- CePd2Sn2 (P21/m, #11), (103) facet: DFT (r2SCAN) vacuum work function 4.05 eV
- YPtCu (Pnma, #62): DFT (r2SCAN) shear modulus 27 GPa, elastic modulus (E) 77 GPa
- NbFeB3 (Cmcm): DFT (r2SCAN) site magnetic moment (max.) 1.82 Bohr magnetons, μ_0M 0.00 T, modulus of the electron spin polarization P(E_F) 0.00 %, E(lowest non-FM order) − E(FM) -51 meV per magnetic atom
- Ag3PS4 (I-42m), (001) surface: DFT (r2SCAN) (remark: may be polar) surface energy 0.82 J m⁻²
- Rb2Na2CeO4 (C2/m): hybrid DFT (HSE06) net magnetization 0.00 μB/atom
- CsNa3P4O12·4H2O (Imm2, #44): the RPA on the volume (on PBEsol's orbitals) V_0 (RPA) 12.22 A^3/atom [measured: volume = 12.39 Å³/atom (diffraction)]
- Mn12Ge4N3 (P4/m): DFT (r2SCAN) formation energy from the elements -0.34 eV per atom
- YMnB4 (Pbam): DFT (r2SCAN) K_0 189 GPa
- (ClOF2)(PF6) (Pna21, #33): r²SCAN+rVV10 formation energy from the elements -1.85 eV per atom
- half-Heusler ScPdSb (F-43m): hybrid DFT (HSE06) calculated minimum direct band gap 1.42 eV
- Ga8BiAs7 (F-43m, #216): r²SCAN+rVV10 (remark: with spin-orbit coupling) decomposition energy (negative if stable) 41 meV/atom
- W3MoS8 (P-6m2, #187): a photovoltaic cell's simulation (drift-diffusion, with HSE06's gap and AMSET on r²SCAN's bands) PCE under a 405 nm laser 23.3 %, FF under 405 nm laser irradiation 82 %, short-circuit responsivity under a 405 nm laser 327 mA/W, PV cell open circuit voltage under laser light (λ = 405 nm) 0.87 V
- ZnGaON (Pmc21, #26): AFQMC on cohesion (against r²SCAN) AFQMC correction to the cohesive energy 0.05 eV per atom
- NaAgAs (Imm2): hybrid DFT (HSE06) calculated E_gap 0.00 eV
- BSe2 (P21/c): HSE06+D3 calculated minimum direct band gap 2.66 eV, crystal density 4.11 g/cm^3, decomposition energy (negative if stable) 31 meV/atom
- La2Rh5B4 (Fmmm, #69), (010) facet: DFT (r2SCAN) vacuum work function 2.71 eV